Simulation summary

## hafnium monosilicide (HfSi) in Cmmm
PBEsol results
density of states within about 0.2 eV of the Fermi level: 0.475 states/eV per atom

## yttrium lutetium aluminum oxide YLuAl2O6 in P-3m1, -2.4% equibiaxial strain in (0001)
HSE06@PBE results
calculated smallest direct gap: 6.162 eV

## anti-NiAs-type niobium mononitride
r²SCAN results
remark: doubtful
mean Fermi velocity: 4.581 10⁵ m/s

## hafnium zirconium oxide Hf2Zr3O10 in I4/mmm, +2.4% equibiaxial strain in (001)
PBEsol results
strain normal to the (001) plane: -0.845 %

## potassium gadolinium iridium selenide KGdIr2Se6 in P4/mmm
HSE06 results
calculated band gap: 0.00 eV

## V3InN4 in Pm-3m
PBE results
remark: not the ground state
lowest optical phonon at the zone centre (negative if imaginary): -142.7 cm⁻¹

## magnesium copper oxide Mg3Cu5O8 in Pm
SevenNet-0 (machine-learned potential) results
bulk modulus: 113 GPa

## PdIn2 in R3m
PBE results
density of states within about 0.2 eV of the Fermi level: 0.422 states/eV per atom
mean Fermi velocity: 7.570 10⁵ m/s

## titanium aluminum phosphide TiAlP2 in P-4m2
BLYP results
density of states within about 0.2 eV of the Fermi level: 0.847 states/eV per atom
mean Fermi velocity: 2.006 10⁵ m/s
spin polarisation near the Fermi level: 63.18 %
largest spin moment on one atom: 0.693 μB

## spinel magnesium gallate in Fd-3m, -1% equibiaxial strain in (001)
PBE results
mean electron mass: 0.28 electron masses

## Sc3SnC in Pm-3m
RPBE results
bulk modulus: 95 GPa

## aluminum trichloride (AlCl3), atomically thin sheet, +1% equibiaxial in-plane strain
r²SCAN results
energy relative to the unstrained cell: 1.026 meV/atom
mean in-plane stress, positive in tension: 0.582 N/m

## potassium bismuth telluride KBiTe2 in R-3m, lattice fixed to that of TlBiTe2
SevenNet-0 (machine-learned potential) results
shear modulus (Hill average): 11.57 GPa
Young's modulus (Hill average): 30.60 GPa
elastic constant C11: 48.50 GPa
elastic constant C12: 19.22 GPa
elastic constant C13: 22.85 GPa
elastic constant C33: 34.34 GPa

## Hg2SeTe in R-3m
r²SCAN results
density of states within about 0.2 eV of the Fermi level: 0.540 states/eV per atom
mean Fermi velocity: 6.367 10⁵ m/s

## Al2CS in R3m
PET-MAD-S 1.6 (machine-learned potential) results
volume: 15.3 Å³ per atom

## BiSbSe3, atomically thin sheet
PBEsol results
lattice constant a: 4.048 Å
mean distance to the nearest neighbour: 2.844 Å
height between the outermost atoms: 6.917 Å
shortest distance from Sb to its first shell of neighbours: 2.788 Å
longest distance from Sb to its first shell of neighbours: 2.975 Å

## alpha-BeCl2 in Ibam, +1.2% biaxial strain in the (001) plane
r²SCAN+D3(BJ) results
hole mass (harmonic mean over directions): 3.051 m_e
energy relative to the unstrained cell: 0.390 meV/atom
mean in-plane stress, positive in tension: 0.226 GPa

## Sn2Ge2SeTe3 in Cm, uniaxial strain ∥ [001]: +1.6%
PBE results
mean electron mass: 0.15 electron masses

## scandium indium oxide ScIn3O6 in R3
SevenNet-0+D3(BJ) (machine-learned potential) results
volume: 12.7 Å³ per atom

## gallium vanadium telluride GaVTe4 in P2/m, uniaxial strain ∥ [001]: -1.5%
r²SCAN results
density of states within about 0.4 eV of the Fermi level: 0.465 states/eV per atom
largest spin moment on one atom: 1.665 μB

## HfZrW2Mo2 in Imm2, +2.25% biaxial strain in the (001) plane
PBEsol results
density of states within about 0.2 eV of the Fermi level: 0.502 states/eV per atom
energy relative to the unstrained cell: 15.78 meV/atom
mean in-plane stress, positive in tension: 6.165 GPa

## carbon dioxide (CO2) in P6322
r²SCAN+D3(BJ) results
volume: 8.6 Å³ per atom
experiment: CO2 (Pa-3): volume = 14.82 Å³/atom (150 K, diffraction)

## Ru3CoAl6 intermetallic in P3m1
PBE results
remark: doubtful: it includes the strain energy of another functional's geometry
energy of formation: -0.42 eV per atom

## tantalum niobium nitride TaNb2N3 in Immm
r²SCAN results
energy of formation: -1.08 eV per atom

## calcium hafnium tin oxide Ca2HfSnO6 in Pmm2
MACE-MPA-0 (machine-learned potential) results
remark: without LO-TO splitting
top optical phonon: 770 cm⁻¹

## WS2, sheet, +1.5% uniaxial strain along a shortest lattice vector
MACE-MPA-0 (machine-learned potential) results
energy relative to the unstrained cell: 2.790 meV/atom
uniaxial stress, positive in tension: 1.995 N/m

## wurtzite zinc telluride
PBE results
volume: 29.4 Å³ per atom
experiment: volume = 27.59 Å³/atom (diffraction)

## CuAu-ordered GaAlN2 in P-4m2, +3% biaxial (110) strain at constant perpendicular cell length
HSE06 results
calculated smallest direct gap: 3.609 eV

## SnGeRhVSe6, atomically thin sheet
PBE results
mean distance to the nearest neighbour: 2.495 Å
height between the outermost atoms: 3.838 Å
lattice constant a: 6.559 Å
mean distance from the Se site to its 3 nearest neighbours: 2.552 Å

## CrAl3 intermetallic in Pm-3m
MACE-MPA-0 (machine-learned potential) results
lowest optical phonon at the zone centre (negative if imaginary): 174.2 cm⁻¹

## Al4PAsSb2 in Cm, -1% equibiaxial strain in (100)
PBEsol results
lowest optical phonon at the zone centre (negative if imaginary): 49.07 cm⁻¹

## thallium gallium antimonide Tl6GaSb in P-6m2
r²SCAN+SOC results
remark: doubtful: it includes the strain energy of another functional's geometry
energy of formation: 0.09 eV per atom